Simulation summary

1. monoclinic Ba2SrCa3Mg6 (C2/m): DFT-HSE06 average volume per atom 36.0 Å³ per atom
2. cubic TiNbMo4 (F-43m): DFT (LDA) average volume per atom 16.2 Å³ per atom
3. orthorhombic ZrHf3C4 (Pmmm): OFR2 average volume per atom 12.5 Å³ per atom
4. In4NP3 (P3m1): r2SCAN+SOC average volume per atom 23.1 Å³ per atom
5. orthorhombic TiMoPtAl5 (Pmm2): AM05 average volume per atom 14.9 Å³ per atom
6. MgHg5Se4Te2 (P3m1): DFT (LDA) average volume per atom 29.6 Å³ per atom
7. hexagonal Zr4AsO2S (P-6m2): MACE-MPA-0 (machine-learned potential) average volume per atom 16.1 Å³ per atom
8. monoclinic Ca2ZnCd3Ga2Al2 (C2): PET-OMat-S (machine-learned potential) average volume per atom 22.2 Å³ per atom
9. monoclinic MnFe5 (P2/m): DFT-PBEsol average volume per atom 10.8 Å³ per atom
10. trigonal ScMoSnN (P-3m1): PET-OMAD-S (machine-learned potential) average volume per atom 15.4 Å³ per atom
11. tetragonal Rb2Ca2SbBi (P4mm), +3% uniaxial strain along [100]: DFT (LDA) average volume per atom 39.2 Å³ per atom
12. triclinic Zn2Ge2P2SbAs (P1), +0.8% biaxial strain in the (001) plane: MACE-MPA-0+D3(BJ) (machine-learned potential) average volume per atom 22.4 Å³ per atom
13. hexagonal Pd2Co3In3 (P-62m): DFT-r2SCAN average volume per atom 16.7 Å³ per atom
14. rhombohedral Al2PAs (R3m): DFT-r2SCAN average volume per atom 21.6 Å³ per atom
15. cubic BaSi2, +2.4% biaxial strain in the (001) plane: SOGGA average volume per atom 24.9 Å³ per atom; vs experiment: unstrained BaSi2 (P-3m1): volume = 25.20 Å³/atom (diffraction)
16. rhombohedral B7P2As3Sb2 (R3m), +3.6% biaxial strain in the (11-20) plane: CAM-B3LYP average volume per atom 15.2 Å³ per atom
17. hexagonal CuInSn (P6_3mc): r2SCAN+rVV10 average volume per atom 21.3 Å³ per atom
18. orthorhombic Cs2MgI3Cl (Immm): r2SCAN+D4 average volume per atom 41.3 Å³ per atom
19. Ga5P2Sb3 (R3m): DFT-r2SCAN average volume per atom 25.3 Å³ per atom
20. orthorhombic BaSr3SbBr5 (Imm2): PET-OMat-S+D3(BJ) (machine-learned potential) average volume per atom 36.8 Å³ per atom
21. Ag4AuSn (C2), -1.2% uniaxial strain along [001]: PET-MAD-S 1.6 (machine-learned potential) average volume per atom 18.3 Å³ per atom
22. CoAuAgIn2 (P3m1): HISS (remark: doubtful: the cell isn't fully relaxed) average volume per atom 20.0 Å³ per atom
23. CaTiO3 (Imma): mBEEF average volume per atom 11.3 Å³ per atom; vs experiment: CaTiO3 (Pnma): volume = 11.18 Å³/atom (diffraction)
24. monoclinic KY2NbO6 (C2/m): MACE-MPA-0 (machine-learned potential) average volume per atom 14.6 Å³ per atom
25. monoclinic PbGe2STe2 (Cm): DFT-PBEsol average volume per atom 26.1 Å³ per atom
26. tetragonal SrZnAsF (P4/nmm): DFT-PBEsol average volume per atom 18.6 Å³ per atom
27. MgZrPdAg (F-43m): optB86b-vdW average volume per atom 18.0 Å³ per atom
28. zinc blende AlN, +1.5% uniaxial strain along [111]: MEAM (force field) average volume per atom 10.5 Å³ per atom; vs experiment: unstrained AlN (P63mc): volume = 10.43 Å³/atom (diffraction)
29. orthorhombic Cu2GaAlO4 (Pmma): DFT-r2SCAN average volume per atom 10.4 Å³ per atom
30. monoclinic InGaPSb (Cc): PET-OMat-S (machine-learned potential) average volume per atom 27.8 Å³ per atom
31. AgBiF4 (I41/amd): HSE12s average volume per atom 15.3 Å³ per atom
32. cubic IrRhCdIn (F-43m): DFT-r2SCAN average volume per atom 16.4 Å³ per atom